DFT results

With DFT (r2SCAN), we obtain for V2Ni9Sn (space group P4/mmm) a μ_0M_s of 0.13 T and a spin polarization of the density of states at the Fermi level of 67 %.
With r²SCAN+rVV10, we obtain for C26H24Br2CuN4O8 (space group P-1) a calculated direct band gap of 1.86 eV.
Calculations on Rb2B4O7 (space group P-1) with DFT (r2SCAN) yield a 45 component of the elastic stiffness tensor in Voigt notation of 4.5 GPa, a 46 component of the elastic stiffness tensor in Voigt notation of 2.1 GPa and a 56 component of the elastic stiffness tensor in Voigt notation of -2.3 GPa.
Calculations on Cs3Ba2UTe6 (cesium barium uranium telluride) (space group C2/m) with r²SCAN+rVV10 yield a ΔHf of -1.50 eV per atom.
Calculations on Cs2AgAcCl6 (cesium silver actinium chloride) (space group Fm-3m) with hybrid DFT (HSE06) yield a calculated direct band gap of 5.41 eV, a calculated band gap with SOC of 4.71 eV and a calculated smallest same-k valence-to-conduction gap with SOC of 5.37 eV.
Calculations on Rb2TeO3 (space group C2/m) with DFT (r2SCAN) yield a ΔHf of -1.60 eV per atom.
With DFT (r2SCAN), we obtain for Zr3PtC (zirconium platinum carbide) (space group Cmcm) a B0 of 164 GPa.
Calculations on Sr2ZnBiSb (strontium zinc bismuth antimonide) (space group Cmc21) with hybrid DFT (HSE06) yield a calculated direct band gap of 0.70 eV, a calculated band gap with SOC of 0.28 eV and a calculated smallest same-k valence-to-conduction gap with SOC of 0.28 eV.
Calculations on Ti3AlC (space group Pm-3m) with DFT (r2SCAN) yield a modulus of rigidity of 109 GPa, a Young's modulus (Y) of 267 GPa, a Poisson's coefficient ν of 0.23, a crystal density of 4.19 g/cm³, a B of 162 GPa and an elastic anisotropy (universal index) of 0.13. Experimentally, Ti3AlC (Pm-3m) has a shear modulus of 83.4 GPa (powder), a Young's modulus of 208.9 GPa (powder), a Poisson's ratio of 0.25 (powder) and a bulk modulus of 140.4 GPa (powder).
With DFT (r2SCAN), we obtain for CsKPdH2 (cesium potassium palladium hydride) (space group I4mm) a magnitude of CQ(K) of 4.49 MHz and a highest K NQR frequency of 2.24 MHz.
With hybrid DFT (HSE06), we obtain for TlAc2US6 (space group R3) a calculated band gap of 1.82 eV.
Calculations on V2S3 (vanadium sulfide) (space group P21/c) with DFT (r2SCAN) yield a 46 component of the elastic stiffness tensor in Voigt notation of 9.0 GPa.